DFT results

- NaCdPTe4 [I-4, #82]: PBEsol direction-averaged hole mass mh (harmonic mean) 0.956 m_e
- Cs3Li3Bi2 [R-3m]: r²SCAN+D3(BJ)-ATM direction-averaged hole mass mh (harmonic mean) 1.235 m_e
- Cu2CdSiTeS3 [Cm]: PBEsol (remark: doubtful) direction-averaged hole mass mh (harmonic mean) 0.716 m_e
- MnCr2S4 [P-1, #2]: HSEsol (remark: doubtful) direction-averaged hole mass mh (harmonic mean) 0.793 m_e, maximum spin magnetic moment on a single atom 4.443 μ_B [measured: MnCr2S4 (Fd-3m): ordered moment = 4.7 μB (powder, for Mn, 4.2 K, neutron diffraction)]
- Ga2TeSH2 [P1]: GLLB-SC (remark: doubtful) direction-averaged hole mass mh (harmonic mean) 3.115 m_e
- Cd5OSe4 [I-4m2, #119]: r²SCAN+D3(BJ) direction-averaged hole mass mh (harmonic mean) 0.253 m_e
- Sc2SbAsSe6 [Pm, #6]: N12 direction-averaged hole mass mh (harmonic mean) 0.453 m_e
- YCuS2 [P2/m]: PBEsol direction-averaged hole mass mh (harmonic mean) 0.445 m_e, polycrystalline shear modulus in the Voigt-Reuss-Hill approximation 37.28 GPa, modulus of elasticity (Hill average) 95.84 GPa, Voigt-Reuss-Hill Poisson ratio ν_VRH 0.286, polycrystalline longitudinal sound velocity 5.208 km s⁻¹
- CuAuV2O6 [R3]: BLYP (remark: doubtful) direction-averaged hole mass mh (harmonic mean) 2.288 m_e
- Cs2ZrBr5I [I4mm, #107]: r²SCAN+rVV10 direction-averaged hole mass mh (harmonic mean) 0.960 m_e
- MgHfIrGa [F-43m, #216]: rSCAN direction-averaged hole mass mh (harmonic mean) 0.537 m_e
- NaSnI3 [Cmc21, #36]: MGGAC direction-averaged hole mass mh (harmonic mean) 1.125 m_e
- MgCdPtO4 [Imma, #74]: PBEsol direction-averaged hole mass mh (harmonic mean) 1.865 m_e, polycrystalline shear modulus in the Voigt-Reuss-Hill approximation 42.77 GPa, modulus of elasticity (Hill average) 116.8 GPa, maximum zone-centre vibrational frequency of the computational cell 633.0 1/cm, Voigt-Reuss-Hill Poisson ratio ν_VRH 0.365, polycrystalline longitudinal sound velocity 5.097 km s⁻¹
- HgIn2SnI4 [C2/m, #12]: PBEsol direction-averaged hole mass mh (harmonic mean) 0.281 m_e, polycrystalline shear modulus in the Voigt-Reuss-Hill approximation 7.24 GPa, modulus of elasticity (Hill average) 19.39 GPa, maximum zone-centre vibrational frequency of the computational cell 110.2 1/cm, Voigt-Reuss-Hill Poisson ratio ν_VRH 0.340, polycrystalline longitudinal sound velocity 2.189 km s⁻¹
- CdMg2S2Se [Cmc21, #36]: EV93 direction-averaged hole mass mh (harmonic mean) 0.792 m_e
- K2MgI4 [I4/mmm]: PBEsol (remark: doubtful: two programs disagree under PBEsol) direction-averaged hole mass mh (harmonic mean) 1.177 m_e, Voigt-Reuss-Hill Poisson ratio ν_VRH 0.325, aggregate shear-wave velocity VS 1.282 km s⁻¹, θD from the mean sound velocity 124.2 K
- BeSiSb2 [I-42d, #122]: MS-B86bl direction-averaged hole mass mh (harmonic mean) 0.182 m_e
- MgCdZnTe2Se [C2]: r²SCAN+SOC direction-averaged hole mass mh (harmonic mean) 0.305 m_e, mixing energy relative to MgCdZnSe3 and MgCdZnTe3 in the Imm2 structure 18.44 meV/atom
- FrLuO2 [P63/mmc]: r2SCAN direction-averaged hole mass mh (harmonic mean) 0.924 m_e
- KSrHgSb [F-43m, #216]: LDA direction-averaged hole mass mh (harmonic mean) 0.467 m_e
- BeCu2Br4 [I-42m, #121]: PBEsol+D3(BJ) direction-averaged hole mass mh (harmonic mean) 1.262 m_e
- K2BeGeCl6 [R3, #146]: PBEsol direction-averaged hole mass mh (harmonic mean) 5.089 m_e, polycrystalline shear modulus in the Voigt-Reuss-Hill approximation 3.09 GPa, modulus of elasticity (Hill average) 8.15 GPa, C11 15.69 GPa, C12 7.85 GPa
- Ba3PCl3 [Pm-3m, #221]: TASK direction-averaged hole mass mh (harmonic mean) 0.472 m_e
- CaSnO2S [P4mm, #99]: rMS-RPBEl (remark: doubtful) direction-averaged hole mass mh (harmonic mean) 1.236 m_e